Compound	Symmetry	System	measured	Functional	Remark	Result
Ag3Pt	Pm-3m, #221	-	-	DFT (PBEsol)	doubtful	density of states N(E) averaged over approximately EF ± 0.4 eV 0.305 states/eV per atom
cristobalite-type GeO2	P4_12_12, #92	-	GeO2 (P42/mnm): volume 9.23 Å³/atom (diffraction)	DFT (PBEsol)	-	V/N 14.9 Å³/atom
ordered Mg0.5Zn0.5O	P4/mmm, #123	3 + 3 superlattice	-	rigid-ion Morse (force field)	-	V/N 9.3 Å³/atom
ordered Zr2Si0.5Ge0.5	P4/mbm, #127	2 + 2 superlattice	-	DFT (PBEsol)	-	density of states N(E) averaged over approximately EF ± 0.4 eV 0.569 states/eV per atom; G_VRH 89.75 GPa; polycrystalline Young's modulus (Hill) 219.4 GPa; VRH Poisson's ratio 0.222; polycrystalline longitudinal elastic wave velocity vl 6.111 km s⁻¹; isotropic aggregate VS 3.652 km s⁻¹
PbSe2	Pnnm, #58	-	-	DFT (PBEsol)	-	onset of the high-absorption region (α ≥ 10/μm) 0.673 eV; reflectivity R(λ = 589 nm) 37.40 %; refractive index at a wavelength of 589 nm 3.463; absorption index k at 589 nm 1.486; refractive index at a wavelength of 193 nm 0.927; absorption index k at 193 nm 1.967
ordered Mo0.5W0.5V4	P4/m, #83	1 + 1 superlattice	-	DFT (r2SCAN)	-	E_f -0.05 eV atom⁻¹
Cu	P6/mmm, #191	-	Cu (Fm-3m): band gap 0 eV (a metal, no gap)	vdW-DF-C09	-	calculated energy gap 0.00 eV
rock-salt ZrC	Fm-3m	-	longitudinal speed of sound 8.24 km/s (298 K), Debye temperature 587 K (diffraction)	PET-MAD-S 1.6 (machine-learned potential)	-	polycrystalline longitudinal elastic wave velocity vl 8.011 km s⁻¹; isotropic aggregate VS 4.887 km s⁻¹; ΘD (elastic) 680.4 K
Ni6CuAu	P2/m, #10	1 + 1 superlattice	-	DFT (r2SCAN)	doubtful: it includes the strain energy of another functional's geometry	E_f 0.11 eV atom⁻¹
hexagonal FeGe	P6/mmm, #191	-	-	DFT (PBEsol)	-	E_f -0.20 eV atom⁻¹
A15 V3Ga	-	-	-	AM05	-	density of states N(E) averaged over approximately EF ± 0.4 eV 1.462 states/eV per atom; degree of spin polarisation around EF -4.04 %; maximum spin magnetic moment on a single atom 0.175 μB
TiCo2CuAl2	Amm2, #38	-	-	DFT (PBEsol)	-	V/N 12.2 Å³/atom
L12 Pt3Al	-	-	Pt3Al (P4/mbm): formation enthalpy -0.7255 eV/atom (quoted from the de Boer 1988 and Pretorius 1991 compilations)	PET-MAD-S 1.6 (machine-learned potential)	-	E_f -0.73 eV atom⁻¹
Cs2AgCuTe2	P-6m2, #187	-	-	PET-MAD-S 1.6 (machine-learned potential)	-	V/N 36.0 Å³/atom
BaPdAgBiSb	P4/nmm, #129	1 + 1 superlattice	-	DFT (r2SCAN)	-	V/N 26.7 Å³/atom
V2Co3Rh3	R-3m, #166	1 + 1 superlattice	-	DFT (r2SCAN)	-	E_f -0.15 eV atom⁻¹
Y2Hf4C3N3	P2/m, #10	1 + 1 superlattice	-	PET-OMat-S (machine-learned potential)	-	compression modulus 205 GPa
Cr2Co	Fd-3m, #227	-	-	PBEsol+DMFT	-	maximum PM-phase persistent d-shell moment 0.374 μB; max. instantaneous d moment 1.905 μB; m*/m_band 1.463
Mg4RhNi2Ag	R-3m, #166	-	-	DFT (PBEsol)	-	density of states N(E) averaged over approximately EF ± 0.4 eV 0.454 states/eV per atom
MnAlB	C2/m, #12	-	-	HSE12s	-	V/N 10.0 Å³/atom
Ir2Co3Ni3	Pmm2, #25	1 + 1 superlattice	-	hybrid DFT (HSE06)	-	calculated energy gap 0.00 eV
Ta5VAu2	P-4m2, #115	-	-	PET-OMat-S (machine-learned potential)	-	V/N 17.4 Å³/atom
Sc4Ir2CoNi	R-3m, #166	1 + 1 superlattice	-	DFT (r2SCAN)	-	V/N 16.0 Å³/atom
AlSe	Fm-3m, #225	-	-	hybrid DFT (HSE06)	-	compression modulus 73 GPa